DFT results

Q: What does HSE give for orthorhombic ordered Zn0.75Hg0.25S (Cmmm, #65) (remark: doubtful)?
A: The theoretical Eg is 0.4 eV.

Q: What does HSE give for KCuO (I4/mmm) (+3% biaxial strain in the (001) plane)?
A: The theoretical Eg is 2.7 eV.

Task: estimate the HSEsol+SOC result for orthorhombic HfSn2 (Cmcm, #63).
Answer: theoretical Eg 0.0 eV

Q: What does r2SCAN+D4 give for orthorhombic Cs2Li4AsSb (Pmm2, #25)?
A: The theoretical Eg is 1.1 eV.

Measurements on GeO2 (amorphous) find an optical gap of 5.63 eV.
Q: What does evGW0@r2SCAN give for ideal β-cristobalite GeO2?
A: The theoretical Eg is 7.1 eV.

Q: What does TM give for rhombohedral BaCaAuGa (R3m, #160)?
A: The theoretical Eg is 0.0 eV.

Task: estimate the HSE result for Al2BP3 (I-4m2).
Answer: theoretical Eg 1.7 eV

In experiments on MgSnN2 (alloy, Fm-3m), the band gap is 2.3 eV.
Task: estimate the B1WC result for tetragonal MgSnN2 (I-42d, #122).
Answer: theoretical Eg 2.1 eV

Task: estimate the DD-RSH-CAM result for MgZn3S2Se2 (Amm2).
Answer: theoretical Eg 3.5 eV

Task: estimate the HSE result for orthorhombic CsAuCuTe2 (Cmme, #67) (remark: doubtful: it relaxed to a cell whose proportions differ from the given one's by over 8%).
Answer: theoretical Eg 0.0 eV

Q: What does mBEEF give for Zr3TiSe2Te6 (P2/m) (+1% biaxial strain in the (001) plane)?
A: The theoretical Eg is 0.0 eV.

Task: estimate the TASK result for hexagonal NbSnS2Se2 (P-6m2, #187) (at 0.5 gigapascals).
Answer: theoretical Eg 0.0 eV